Calculated properties

| compound | space group | case | experiment | theory | remark | result |
|---|---|---|---|---|---|---|
| tetragonal TiHf2Mg2 | I4/mmm | - | - | HSE06 hybrid DFT | - | electronic DOS in a window of about ±0.4 eV centered on the Fermi energy 0.562 states/eV per atom |
| tetragonal LuB2C2 | P4/mbm | N incorporated on the C sublattice, N doping level: 12.5% | - | r2SCAN meta-GGA | - | unit-cell edge length a 5.281 angstrom; unit-cell parameter c 3.465 angstrom; ⟨dNN⟩ (dopant site, 3-fold coordination) 1.529 angstrom; change in average atomic volume -0.640 % |
| (0 0 1) monoclinic VSi2O6 surface | C2/c | 7.5 Å thick film | - | HSE06 hybrid DFT | doubtful: it includes the strain energy of another functional's geometry | surface energy 1.6 J/m² |
| hexagonal CuCNS | P63mc | Bi incorporated on the S sublattice, 1/8 substitution | undoped CuCNS (P63mc): band gap = 3.6 eV | DFT-LDA | - | calculated largest gap near EF 1.217 eV; calculated E_LUMO − E_HOMO 0.000 eV |
| tetragonal MnScGe | P4/nmm | - | - | DFT (PBEsol) | - | ΔHf -0.6 eV atom⁻¹ |
| rhombohedral ordered ZnS0.25Se0.25Te0.5 | R3m | - | - | DFT (PBEsol) | - | calculated largest gap near EF 0.388 eV; calculated E_LUMO − E_HOMO 0.388 eV |
| rhombohedral Sc3BSn | R-3m | Sb incorporated on the Sn sublattice, 1/7 substitution | - | HSE06 hybrid DFT | doubtful: it includes the strain energy of another functional's geometry | substitutional energy -0.4 eV |
| rhombohedral In3Pd4 | R-3 | Sn incorporated on the In sublattice, 1/12 substitution | - | HSE06 hybrid DFT | - | electronic DOS in a window of about ±0.4 eV centered on the Fermi energy 0.268 states/eV per atom |
| rhombohedral NbTiC | R3m | neutral interstitial Ti, supercell size: 24 atoms | - | revTPSS | - | electronic DOS in a window of about ±0.4 eV centered on the Fermi energy 0.619 states/eV per atom |
| monoclinic SnAl7Ag8 | Cm | long dopant–dopant distance | - | r2SCAN meta-GGA | - | electronic DOS in a window of about ±0.4 eV centered on the Fermi energy 0.270 states/eV per atom |
| CaPtAl4 | P21/m | Zn substituting for Al (4-fold site), 1 in 16 | - | PET-OMat-S (machine-learned potential) | - | substitutional energy 0.5 eV |
| (0 1 0) orthorhombic ordered Cd0.2Hg0.8Se0.2Te0.8 surface | Imm2 | 4.6 Å thick film | - | TM | - | EA 4.0 eV |